Calculated properties

When monoclinic GaAl2Ge3 (P2/m) is calculated with r2SCAN, the mean atomic volume is 17.6 A^3/atom. When trigonal SnGe2S3 (P3m1) is calculated with r2SCAN, the mean atomic volume is 27.0 A^3/atom. We ran r2SCAN+rVV10 on β-AgI (P63mc) and found that its mean atomic volume is 34.6 A^3/atom. When AgI (P63mc) is measured, the volume is 34.03 Å³/atom (diffraction). We ran PBEsol on hexagonal Zr2SnB2 (P-6m2) and found that its mean atomic volume is 14.8 A^3/atom. When SnGeO4 (Cmmm) is calculated with HSE06, the mean atomic volume is 10.6 A^3/atom. When CuZnSb (F-43m) is calculated with r2SCAN, the mean atomic volume is 18.5 A^3/atom. When tetragonal BaAg2Zn (P4mm) is calculated with r2SCAN, the mean atomic volume is 26.7 A^3/atom. When orthorhombic K2RhCl5·H2O (Pnma) is calculated with r2SCAN+rVV10, the mean atomic volume is 19.9 A^3/atom. When TiP-type HfAs (P6_3/mmc) is calculated with r2SCAN, the mean atomic volume is 19.8 A^3/atom. When rhombohedral Nb4BAs3 (R3m) is calculated with r2SCAN, the mean atomic volume is 16.2 A^3/atom. We ran HSE06 on RbClO3 (R3m) and found that its mean atomic volume is 18.8 A^3/atom. Experimentally, it has a volume of 17.51 Å³/atom (diffraction). When rhombohedral BaCN2 (barium cyanamide) (R-3m) is calculated with PBEsol, the mean atomic volume is 15.8 A^3/atom. When RhBe4Ge (F-43m) is calculated with r2SCAN, the mean atomic volume is 9.8 A^3/atom. When orthorhombic YP2O6F (I2_12_12_1) is calculated with r2SCAN, the mean atomic volume is 13.6 A^3/atom. When tetragonal Na2TlAlTe4 (I-42m) is calculated with r2SCAN+rVV10, the mean atomic volume is 30.0 A^3/atom. When trigonal Hg2W2TeSe3 (P3m1) (no spin) is calculated with r2SCAN+rVV10, the mean atomic volume is 23.2 A^3/atom. When orthorhombic RaBaPb (Pnma) is calculated with HSE06, the mean atomic volume is 47.7 A^3/atom. We ran r2SCAN+U+rVV10 on cubic thallium manganese chloride and found that its mean atomic volume is 24.8 A^3/atom. We ran r2SCAN on Li5Pb (P-3m1) and found that its mean atomic volume is 18.8 A^3/atom. We ran r2SCAN on cubic Li2InSn (F-43m) and found that its mean atomic volume is 21.8 A^3/atom. We ran r2SCAN+D4 on defect chalcopyrite HgAl2S4 and found that its mean atomic volume is 22.4 A^3/atom. Experimentally, it has a volume of 22.07 Å³/atom (diffraction). When tetragonal Na3VS4 (sodium tetrathiovanadate) (P-42_1c) is calculated with r2SCAN+rVV10, the mean atomic volume is 21.4 A^3/atom. When rhombohedral Ti2Se2S (R-3m) is calculated with r2SCAN, the mean atomic volume is 19.8 A^3/atom. When cubic PmErIn2 (Fm-3m) is calculated with r2SCAN, the mean atomic volume is 26.8 A^3/atom.